Volume: calculated and measured

CsCl-type YIn: calculated: r2SCAN 26.46 Å³/atom; PBE 26.71 Å³/atom; LDA 24.46 Å³/atom; rev-vdW-DF2 26 Å³/atom; r2SCAN+rVV10 26.07 Å³/atom; SevenNet-l3i5 (machine-learned potential) 26.83 Å³/atom; rVV10 26.85 Å³/atom; HSE06 26.51 Å³/atom | expt.: 27.65 Å³/atom (diffraction)
SmRhIn2 (Cmcm): calculated: PBE 22.63 Å³/atom; r2SCAN 22.12 Å³/atom | expt.: 21.79 Å³/atom (diffraction)
C4H16Cl4N2O2Pd (P21/c): calculated: r2SCAN+rVV10 10.2 Å³/atom | expt.: 10.59 Å³/atom (173 K, diffraction); 10.51 Å³/atom (100 K, diffraction)
Ca3Mn2Ge3O12 (I41/a): calculated: r2SCAN+U 11.74 Å³/atom | expt.: 11.68 Å³/atom (diffraction)